DFT results

compound & space group & case & functional & result & measured \\
\hline
ordered W$_{0.5}$Mo$_{0.5}$ & Cmmm, no. 65 & - & DFT (PBE) & a-axis length 3.175 angstrom; cell parameter along the b axis 4.486 angstrom; c lattice constant 13.47 angstrom; ρ$_{calc}$ 14.54 g/cc; average nearest-neighbour interatomic distance 2.743 angstrom; shortest Mo–neighbor distance in the first coordination shell 2.739 angstrom & - \\
Na$_{3}$Ni$_{2}$F$_{7}$ & I4/mmm, no. 139 & - & PBE+U & a-axis length 3.979 angstrom; c lattice constant 19.66 angstrom & - \\
V$_{3}$BiSb & R-3m, no. 166 & - & DFT (PBE) & a-axis length 5.556 angstrom; c lattice constant 21.19 angstrom & - \\
La$_{2}$ScAlO$_{6}$ & Fm-3m, no. 225 & - & r2SCAN meta-GGA & a-axis length 7.823 angstrom; ρ$_{calc}$ 6.185 g/cc; average nearest-neighbour interatomic distance 2.068 angstrom & - \\
ilmenite-type magnesium metatitanate & - & P = 9 GPa & DFT (PBEsol) & a-axis length 4.987 angstrom; c lattice constant 13.57 angstrom; ρ$_{calc}$ 4.096 g/cc; average nearest-neighbour interatomic distance 1.880 angstrom; shortest Ti–neighbor distance in the first coordination shell 1.849 angstrom; longest Ti–neighbour distance in the first coordination sphere 2.066 angstrom & MgTiO3 (geikielite, R-3) at ambient pressure: density = 3.976 g/cm³ (single crystal, natural mineral, may contain a little Fe, specific gravity); MgTiO3 (ilmenite-type rhombohedral, R-3) at ambient pressure: a = 5.055, c = 13.894 Å (powder XRD) \\
TaMoSe$_{4}$ & P-6m2, no. 187 & ε$_{biax}$ = -1.5% in the (0001) plane & PBE+D3(BJ) & a-axis length 3.303 angstrom; c lattice constant 12.72 angstrom; ρ$_{calc}$ 8.189 g/cc; average nearest-neighbour interatomic distance 2.552 angstrom; shortest Ta–neighbor distance in the first coordination shell 2.572 angstrom; longest Ta–neighbour distance in the first coordination sphere 2.572 angstrom & - \\
ordered Ge$_{0.5}$Si$_{0.5}$C & P-6m2, no. 187 & - & PBE+D3(BJ) & a-axis length 3.161 angstrom; c lattice constant 6.689 angstrom; ρ$_{calc}$ 3.579 g/cc; average nearest-neighbour interatomic distance 1.825 angstrom; shortest Ge–neighbor distance in the first coordination shell 1.825 angstrom; longest Ge–neighbour distance in the first coordination sphere 1.825 angstrom & - \\
Ti$_{5}$Se$_{4}$ & I4/m, no. 87 & ε$_{biax}$ = +0.75% in the (001) plane & r2SCAN meta-GGA & a-axis length 9.752 angstrom; c lattice constant 3.481 angstrom; ρ$_{calc}$ 5.569 g/cc; average nearest-neighbour interatomic distance 2.601 angstrom; shortest Ti–neighbor distance in the first coordination shell 2.589 angstrom; longest Ti–neighbour distance in the first coordination sphere 2.856 angstrom & - \\
clinopyroxene NaMnGe$_{2}$O$_{6}$ & - & - & PBE+U & a-axis length 10.02 angstrom; cell parameter along the b axis 8.857 angstrom; c lattice constant 5.690 angstrom; ∠(a, c) of the conventional cell 105.2 degrees & a = 9.851, b = 8.758, c = 5.583 Å (295 K, powder X-ray diffraction, on the paper's own axes) \\
Sc$_{2}$O$_{2}$Se & I4/mmm, no. 139 & - & DFT (PBEsol) & a-axis length 3.589 angstrom; c lattice constant 11.23 angstrom; ρ$_{calc}$ 4.610 g/cc; average nearest-neighbour interatomic distance 2.271 angstrom; shortest Sc–neighbor distance in the first coordination shell 2.063 angstrom; longest Sc–neighbour distance in the first coordination sphere 2.063 angstrom & - \\
Dy4NiAs & P4/mcc & - & DFT (PBE) & a-axis length 6.832 angstrom; c lattice constant 6.387 angstrom & - \\
B1 potassium fluoride & - & ε$_{biax}$ = +3.6% in the (111) plane & DFT (PBE) & a-axis length 5.497 angstrom; ρ$_{calc}$ 2.331 g/cc; average nearest-neighbour interatomic distance 2.748 angstrom; shortest K–neighbor distance in the first coordination shell 2.748 angstrom; longest K–neighbour distance in the first coordination sphere 2.748 angstrom; perpendicular strain ε$_{⊥}$ along the (111) normal -3.183 % & unstrained KF (Fm-3m): a = 5.34 Å (298 K, x-ray diffraction); unstrained KF (carobbiite, Fm-3m): density = 2.48 g/cm³ \\
TaWMo & Fmm2, no. 42 & ε$_{biax}$ = -1.6% in the (001) plane & DFT-LDA & a-axis length 3.112 angstrom; cell parameter along the b axis 4.437 angstrom; c lattice constant 13.57 angstrom; ρ$_{calc}$ 16.34 g/cc; average nearest-neighbour interatomic distance 2.698 angstrom; shortest W–neighbor distance in the first coordination shell 2.693 angstrom & - \\
ordered Ga$_{0.5}$Sc$_{0.5}$N & P-6m2, no. 187 & - & DFT (PBEsol) & a-axis length 3.538 angstrom; c lattice constant 4.479 angstrom; ρ$_{calc}$ 4.879 g/cc; average nearest-neighbour interatomic distance 2.043 angstrom; shortest Ga nearest-neighbor distance 2.043 angstrom & - \\
ordered Mg$_{0.5}$Zn$_{0.5}$O & Cm, no. 8 & uniaxial [010] strain of +3% & DFT (PBE) & a-axis length 10.81 angstrom; cell parameter along the b axis 3.372 angstrom; c lattice constant 11.10 angstrom; ρ$_{calc}$ 4.084 g/cc; average nearest-neighbour interatomic distance 1.994 angstrom; shortest O–neighbor distance in the first coordination shell 1.986 angstrom & - \\
CdHfSi$_{2}$O$_{7}$ & C2, no. 5 & - & DFT (PBEsol) & a-axis length 6.787 angstrom; cell parameter along the b axis 8.563 angstrom; c lattice constant 4.735 angstrom; ρ$_{calc}$ 5.678 g/cc; average nearest-neighbour interatomic distance 1.723 angstrom; ∠(a, c) of the conventional cell 102.7 degrees & - \\
orthorhombic zinc monoantimonide & - & P = 2 GPa & DFT (PBEsol) & a-axis length 6.082 angstrom; cell parameter along the b axis 7.608 angstrom; c lattice constant 7.968 angstrom; ρ$_{calc}$ 6.743 g/cc; average nearest-neighbour interatomic distance 2.610 angstrom; shortest Sb–neighbor distance in the first coordination shell 2.610 angstrom & ZnSb (Pbca) at ambient pressure: density = 6.33 g/cm³ (300 K); ZnSb (orthorhombic ZnSb, Pbca): a = 6.162 Å (single crystal, 9 K, single-crystal XRD, on the paper's own axes) \\
Hg3Al & I4/mmm & - & DFT (PBEsol) & a-axis length 4.228 angstrom; c lattice constant 9.780 angstrom; ρ$_{calc}$ 11.94 g/cc; average nearest-neighbour interatomic distance 2.990 angstrom & - \\
ordered Ba$_{0.5}$Sr$_{0.5}$ZrO$_{3}$ & Imm2, no. 44 & uniaxial [001] strain of +2.4% & DFT (PBE) & a-axis length 5.884 angstrom; cell parameter along the b axis 8.298 angstrom; c lattice constant 6.077 angstrom; ρ$_{calc}$ 5.635 g/cc; average nearest-neighbour interatomic distance 2.227 angstrom; shortest Ba–neighbor distance in the first coordination shell 2.720 angstrom & - \\
VNbSiN & R3m & at 1.5 GPa & r2SCAN meta-GGA & a-axis length 2.977 angstrom; c lattice constant 19.45 angstrom; ρ$_{calc}$ 6.202 g/cc; average nearest-neighbour interatomic distance 2.191 angstrom; shortest V–neighbor distance in the first coordination shell 1.969 angstrom; longest V–neighbour distance in the first coordination sphere 1.969 angstrom & - \\
Ti$_{3}$MoSi$_{3}$Ge & Pm, no. 6 & uniaxial [100] strain of -2% & r2SCAN meta-GGA & a-axis length 4.372 angstrom; cell parameter along the b axis 3.546 angstrom; c lattice constant 7.544 angstrom; ρ$_{calc}$ 5.628 g/cc; average nearest-neighbour interatomic distance 2.574 angstrom; shortest Ge–neighbor distance in the first coordination shell 2.624 angstrom & - \\
Ga6Al2NP7 & Pm & - & DFT (PBE) & a-axis length 9.319 angstrom; cell parameter along the b axis 3.817 angstrom; c lattice constant 9.330 angstrom; ρ$_{calc}$ 3.738 g/cc; average nearest-neighbour interatomic distance 2.278 angstrom; ∠(a, c) of the conventional cell 109.8 degrees & - \\
2H-SiC & P63mc & -1.5% uniaxial strain along [0001] & r2SCAN meta-GGA & a-axis length 3.078 angstrom; c lattice constant 4.971 angstrom; ρ$_{calc}$ 3.264 g/cc; average nearest-neighbour interatomic distance 1.877 angstrom; shortest Si–neighbor distance in the first coordination shell 1.877 angstrom; longest Si–neighbour distance in the first coordination sphere 1.879 angstrom & unstrained SiC (2H (wurtzite), P63mc): a = 3.08, c = 5.05 Å; unstrained SiC (2H wurtzite, P63mc): density = 3.2 g/cm³ (single crystal, X-ray density, X-ray diffraction) \\
CdCl2-type nickel(II) chloride & R-3m, no. 166 & ε$_{biax}$ = -2% in the (0001) plane & r²SCAN+rVV10 & a-axis length 3.376 angstrom; c lattice constant 17.32 angstrom; ρ$_{calc}$ 3.777 g/cc; average nearest-neighbour interatomic distance 2.369 angstrom; shortest Ni–neighbor distance in the first coordination shell 2.369 angstrom; longest Ni–neighbour distance in the first coordination sphere 2.369 angstrom & unstrained NiCl2 (R-3m): a = 3.48 Å, density = 3.54 g/cm³ \\